Calculated properties

intermetallic ScZrTiOs₃ (P6₃mc, No. 186)
functional: DFT-r2SCAN
computed Eg: 0.00 eV

Pb₃Cd₄Te₅F₄ (P-4m2, No. 115)
functional: DFT-HSE06
computed Eg: 1.93 eV

palladium hafnium oxide PdHf₃O₈ (Pnc2, No. 30)
functional: DFT-HSE06
computed Eg: 2.23 eV

aluminum tungsten oxide Al₅WO₉ (P-3, No. 147)
functional: DFT-HSE06
computed Eg: 1.14 eV

Ca₂Mn₂ZnAs₂O₂ (I4/mmm, No. 139)
functional: DFT-r2SCAN
computed Eg: 0.83 eV

Ca3Hf2O7 (Cmc21)
functional: DFT-HSE06
computed Eg: 6.16 eV

mercury gallium oxide HgGa₂O₄ (Fd-3m, No. 227), start: r²SCAN
functional: GW (G₀W₀@r2SCAN)
computed Eg: 2.52 eV

CaPbO3 (Pnma)
functional: DFT-HSE06
computed Eg: 1.71 eV

potassium yttrium carbide KYC₃ (Pmmn, No. 59)
functional: DFT-r2SCAN
computed Eg: 0.31 eV

LaBN₂ (P-1, No. 2)
functional: DFT-HSE06
computed Eg: 3.25 eV

indium gallium nitride In₄GaN₅ (P2₁, No. 4)
functional: DFT-HSE06
computed Eg: 1.05 eV
measured: Ga0.2In0.8N (alloy, P63mc): band gap = 0.98 eV (film, 10 K, photoluminescence)

thorium tin oxide Th₄SnO₆ (I4/mmm, No. 139)
functional: DFT-HSE06
remark: without spin-orbit coupling
computed Eg: 0.00 eV